crystal; space group; case; measured; theory; remark; result
Cu; Fm-3m; (110)-oriented surface, d_slab = 3.8 Å; work function = 4.48 eV (fcc, single crystal, (110) face, photoemission); PBE; -; work function 4.30 eV
Sb2Te3; -; 2D sheet; -; HSE06; -; ionization potential 5.31 eV
Ga2AlNP2; P3m1; (11-20)-oriented surface, d_slab = 7.3 Å; -; PBE+D3(BJ); -; electron affinity 4.12 eV
ordered SnTe0.75S0.25; Pm-3m; -; -; PET-OMat-S (machine-learned potential); -; volume 31.0 Å³/atom
ordered In0.5Ga0.5P0.5As0.5; P3m1; (11-20)-oriented surface, d_slab = 6.1 Å; -; PW91; -; electron affinity 4.29 eV
BiSb3Se3Te3; Pm; sheet, 1 layer; -; LDA; doubtful; ionization potential 5.17 eV
Ga2BAs3; Imm2; (100)-oriented surface, d_slab = 5.7 Å; -; revPBE+D3(BJ); -; ionization potential 4.90 eV
InGa2N3; Imm2; (010) surface, 20.0 Å film; -; PBEsol; doubtful: it includes the strain energy of another functional's geometry; surface energy 1.85 J/m2
ordered In0.4Ga0.2Al0.4N; R3m; substitutional O on the N site (ON) (next to 3 Ga and 1 In), site fraction 1/15; -; LDA; -; "calculated widest gap near the Fermi level 0.431 eV; calculated gap between filled and empty levels 0.000 eV"
rock-salt CaTe; -; (001)-oriented surface, d_slab = 12.6 Å; CaTe (Fm-3m): electron affinity = 3.53 eV (temperature dependence of conductivity and thermionic emission); r2SCAN; -; electron affinity 2.82 eV
Si5C3Ge2; Cm; neutral Ge antisite on the Si site (GeSi) (site 5 of 5), supercell size: 30 atoms; -; PBE; -; density of states within about 0.4 eV of the Fermi level 0.220 states/eV per atom
ordered Ge0.875Si0.125; P3m1; neutral vacancy on the Ge sublattice (VGe) (site 1 of 7), supercell size: 32 atoms, chemical potential limit: Si-rich; -; LDA; doubtful: it includes the strain energy of another functional's geometry; formation energy 2.73 eV
α-quartz SiO2; P3121; neutral native O interstitial (O_i), supercell size: 27 atoms, chemical potential limit: O-rich; -; MACE-MPA-0 (machine-learned potential); -; formation energy 2.02 eV
H2Al2SO3; -; neutral vacancy on the O sublattice (VO) (site 3 of 3) in a sheet, 32-atom supercell, elemental reference states; -; vdW-DF-C09; doubtful: it includes the strain energy of another functional's geometry; formation energy 4.55 eV
nickel platinum silicide NiPt3Si4; Pm; -; -; r2SCAN; -; volume 14.3 Å³/atom
tr3-CaSi2; -; (10-11)-oriented surface, d_slab = 6.5 Å; -; LDA; -; work function 4.14 eV
rubidium tin oxide Rb2Sn2O3; R-3m; -; volume = 23.07 Å³/atom (diffraction); SCAN; -; volume 23.0 Å³/atom
Sn3S2Se4; Cm; -; -; PBE+D3(BJ); -; formation energy -0.41 eV/atom
PbCdSSe; R3m; (11-20)-oriented surface, d_slab = 4.0 Å; -; PBEsol; -; electron affinity 3.45 eV
rock-salt MgO; -; (110)-oriented surface, d_slab = 16.5 Å; bulk MgO (magnesia, Fm-3m): band gap = 7.8 eV; PBEsol; -; calculated smallest direct gap 2.090 eV
magnesium titanium oxide MgTiO3; C2/m; (001)-oriented surface, d_slab = 12.7 Å; -; r2SCAN; -; surface energy 0.71 J/m2
Sn3Si2Ge5; R3m; As substituting for Ge (site 2 of 5), 20% As; -; PBEsol; doubtful; density of states within about 0.4 eV of the Fermi level 0.168 states/eV per atom
TlBi; F-43m; (110) surface, 19.4 Å film; -; PBEsol; -; work function 4.23 eV
TiSiGe; C2/m; -; -; LDA; -; density of states within about 0.4 eV of the Fermi level 0.328 states/eV per atom